formula, symmetry, system, method, volume [Å³ per atom], observed
SiC, I212121, -0.5% biaxial strain in the (001) plane, non-SCC DFTB (tight binding), 12.1, unstrained SiC (R3m): volume = 10.35 Å³/atom (diffraction)